r2SCAN+rVV10 predicts that C13H10BrN5O8 in P1, No. 1 has a volume of 10.4 Å³/atom. When it is measured, the volume is 11.13 Å³/atom (173 K, diffraction).